1. B4N3P [Cm]: PBE hole effective mass (harmonic mean over directions) 0.359 m0
2. NbRu₂Co [#123]: PBEsol bulk modulus B 285 GPa
3. spinel FeCr₂S₄ [#227], -1.5% biaxial strain in the (001) plane: PET-OMat-S (machine-learned potential) (remark: not the ground state) E_strain 3.008 meV per atom, avg. in-plane stress (+ = tension) -1.840 GPa
4. MnRu3 [P4/mmm], on the lattice of MnFe3: PBE total magnetic moment per atom 0.54 μ_B/atom
5. PtNiTe₂ [#160]: PBE+D3(BJ) electronic DOS in a window of about ±0.2 eV centered on the Fermi energy 0.523 states/eV per atom, average Fermi velocity 6.955 10⁵ m/s
6. Hg₂ZnCd₃SSe₅ [#156]: HSE06 calculated smallest direct gap 0.644 eV
7. zinc-blende CoN: PET-OMAD-S (machine-learned potential) volume 9.2 Å³/atom
8. PbBi₂SnO₆ [#123]: SevenNet-0 (machine-learned potential) wavenumber of the lowest-lying optical phonon at the Brillouin zone centre (negative if imaginary) -200.1 1/cm
9. La2LuScO6 [P-6m2]: PBEsol elastic Debye temperature θD 412.7 K
10. GeSiO₄ [#20], -1% uniaxial strain along [001]: PET-OMat-S (machine-learned potential) E_strain 0.202 meV per atom, uniaxial stress σ (positive in tension) -0.400 GPa
11. Mg₃Cd₃SeTe₅ [#156], +3% shear strain between [11-20] and [1-100]: PET-OMat-S (machine-learned potential) E_strain 1.208 meV per atom, shear stress τ 0.376 GPa
12. BaSrIn2O5 [Cc], +1% uniaxial strain along [100]: PBEsol+D3 (remark: doubtful) hole effective mass (harmonic mean over directions) 0.778 m0
13. GeSSe, freestanding sheet: MACE-MPA-0 (machine-learned potential) wavenumber of the lowest-lying optical phonon at the Brillouin zone centre (negative if imaginary) 122.9 1/cm
14. ZrTiCu₂ [#8], -0.5% uniaxial strain along [001]: PBEsol cell parameter a 8.804 Å, b lattice parameter 6.346 Å, unit-cell edge length c 7.272 Å, volumetric mass density 7.218 g/cm^3, ⟨dNN⟩ 2.616 Å, min. Ti–1NN distance 2.561 Å
15. CdI₂, freestanding sheet, +2% biaxial strain in its plane: LDA calculated smallest direct gap 2.621 eV
16. NiIn₂ [#225]: r²SCAN enthalpy of formation -0.19 eV/atom
17. GeSi3 [P2/m], -2.4% biaxial strain in the (100) plane, other dimensions held: Tersoff (force field) wavenumber of the lowest-lying optical phonon at the Brillouin zone centre (negative if imaginary) 136.6 1/cm
18. BaGa2H2 [P-3m1], -1.5% uniaxial strain along [0001]: r²SCAN average lateral strain 0.226 %
19. Sc₃GaN₄ [#123]: PBEsol (remark: doubtful: the gap is so narrow that the bands may be crossed or inverted) calculated bandgap energy 0.14 eV
20. MgZn₃O₄ [#156], -3.6% biaxial strain in the (0001) plane: PBEsol calculated smallest direct gap 1.060 eV [measured: MgZn3O4 (alloy, P63mc): band gap = 3.83 eV (film, optical absorption)]
21. Pb₂PNbO₆ [#25]: LAK (remark: doubtful: it includes the strain energy of another functional's geometry) enthalpy of formation -1.88 eV/atom
22. rock-salt PbS [Fm-3m], at 4 GPa: PBEsol longitudinal sound velocity vl (polycrystalline) 3.898 km s⁻¹, polycrystalline shear wave velocity 2.095 km s⁻¹, elastic Debye temperature θD 240.7 K [measured: PbS (Fm-3m) at ambient pressure: transverse speed of sound = 2.049 km/s (295 K, Voigt-Reuss-Hill average of measured elastic constants), Debye temperature = 228 K; PbS (galena, Fm-3m) at ambient pressure: longitudinal speed of sound = 3.77 km/s]
23. Ag₂NiSn [#129], +3% biaxial strain in the (110) plane: r²SCAN volume 17.0 Å³/atom
24. SnGe₄Si [#44], +2% biaxial strain in the (001) plane: PBEsol volume 24.8 Å³/atom
25. Cu2Te [Fm-3m], at 6 GPa: LDA calculated bandgap energy 0.00 eV [measured: Cu2Te (phase not stated) at ambient pressure: optical gap = 1.08 eV]
26. Cs2BaHfS4 [P-3m1]: PBE electronic DOS in a window of about ±0.2 eV centered on the Fermi energy 0.824 states/eV per atom
27. Ba₃GeSe₄ [#221]: MACE-MPA-0 (machine-learned potential) enthalpy of formation -1.46 eV/atom
28. Al₂O₃ [#160], +1.5% biaxial strain in the (0001) plane, other dimensions held: SevenNet-l3i5 (machine-learned potential) (remark: without LO-TO splitting) maximum zone-center phonon frequency (no LO-TO splitting) 757 1/cm [measured: unstrained Al2O3 (corundum, R-3c): highest zone-centre phonon = 751 cm⁻¹ (ceramic, Raman backscattering)]
29. In2Ga2AlP5 [Cm], -2% biaxial strain in the (010) plane: GFN1-xTB (tight binding) volume 22.8 Å³/atom
30. L10 NiFe [#123], started as P4/mmm: PBEsol (remark: doubtful: it includes the strain energy of another functional's geometry) enthalpy of formation -0.05 eV/atom
31. W₄SeS₇ [#8], -1% biaxial strain in the (100) plane: r²SCAN+D3(BJ) longest Se–neighbour distance in the first coordination sphere 2.519 Å, out-of-plane strain ε⊥ for the (100) orientation 0.402 %
32. Cd₂OS [#156], +3.6% biaxial strain in the (0001) plane, other dimensions held: PET-OMat-S+D3(BJ) (machine-learned potential) E_strain 23.27 meV per atom, avg. in-plane stress (+ = tension) 4.631 GPa